| Formula | Space group | Case | Theory | Remark | Result | experiment |
|---|---|---|---|---|---|---|
| rhombohedral cerium nickel oxide CeNiO$_{3}$ | R$\bar{3}$c, #167 | - | DFT (r2SCAN) | - | calculated band gap 0.17 eV | - |
| orthorhombic intermetallic Nb$_{6}$MoW$_{3}$ | Amm2, #38 | - | SG4 | - | density of states within about 0.2 eV of the Fermi level 0.797 states/eV per atom | - |
| cubic intermetallic Ag$_{7}$Pt | Fm$\bar{3}$m, #225 | keeping the Rh$_{7}$Pt lattice | DFT (r2SCAN) | - | density of states within about 0.2 eV of the Fermi level 0.201 states/eV per atom | - |
| cubic CuGaC$_{4}$N$_{4}$ | P$\bar{4}$3m, #215 | - | DFT (r2SCAN) | without LO-TO splitting | highest zone-center phonon 2282 cm-1 | - |
| orthorhombic SrSiAsP | I2$_{1}$2$_{1}$2$_{1}$, #24 | - | DFT (r2SCAN) | - | hole mass (harmonic mean over directions) 0.363 m_e; highest zone-centre vibration of the computed cell 475.8 cm⁻¹; energy of mixing from SrSiAs2 and SrSiP2 in the I-42d structure 5.923 meV/atom | - |
| cadmium telluride CdTe | - | +1.5% [001]/[110] shear strain | Stillinger-Weber (force field) | without LO-TO splitting | highest zone-center phonon 170 cm-1 | unstrained CdTe (F-43m): highest zone-centre phonon 141 cm⁻¹ (Raman scattering) |
| orthorhombic gallium indium nitride Ga$_{4}$InN$_{5}$ | Immm, #71 | - | PBE0 | - | calculated band gap 2.40 eV | Ga4InN5 (alloy, P63mc): band gap 2.66 eV (film, 45 nm, band-edge photoluminescence peak) |
| cubic intermetallic TaAlCo$_{4}$ | F$\bar{4}$3m, #216 | keeping the TaNiCo$_{4}$ lattice | DFT (r2SCAN) | - | lowest optical phonon at the zone centre (negative if imaginary) 41.04 cm⁻¹ | - |
| tetragonal CaIr$_{2}$SiGe | I4mm, #107 | - | WC | - | formation energy -0.81 eV/atom | - |
| monoclinic sodium oxide NaO$_{3}$ | P2$_{1}$, #4 | -0.5% [001] uniaxial strain | DFT (r2SCAN) | - | lattice constant a 4.352 Å; lattice constant b 4.102 Å; lattice constant c 6.106 Å; density 2.271 g/cm³; mean distance to the nearest neighbour 1.598 Å; shortest distance from O to its first shell of neighbours 1.340 Å | - |
| tetragonal Ga$_{5}$PSb$_{4}$ | I$\bar{4}$, #82 | - | DFT-PBEsol | - | lowest optical phonon at the zone centre (negative if imaginary) 68.28 cm⁻¹; mean lattice thermal conductivity at 300 K 15.20 W/(m K); lattice thermal conductivity across the c axis at 300 K 15.29 W/(m K); lattice thermal conductivity along the c axis at 300 K 15.02 W/(m K); mean lattice thermal conductivity at 300 K with a single isotope of each element 15.40 W/(m K) | - |
| orthorhombic niobium palladium silicide Nb$_{2}$PdSi$_{2}$ | Immm, #71 | - | PET-OMAD-S (machine-learned potential) | without LO-TO splitting | highest zone-center phonon 487 cm-1 | - |
| tetragonal cobalt aluminum germanide CoAlGe | P4/nmm, #129 | -1% (110) biaxial strain | r²SCAN+rVV10 | - | magnetic moment 0.19 μB/atom | - |
| monoclinic Ag$_{2}$HgSiSe$_{3}$Te | Cm, #8 | +1.5% (001) biaxial strain | PET-OMat-S (machine-learned potential) | without LO-TO splitting | highest zone-center phonon 365 cm-1 | - |
| orthorhombic AsOF | Pna2$_{1}$, #33 | - | HSE06+D3(BJ) | - | volume 17.1 Å³/atom | - |
| LaLiO2 | R-3m | - | MACE-MPA-0 (machine-learned potential) | without LO-TO splitting | highest zone-center phonon 805 cm-1 | - |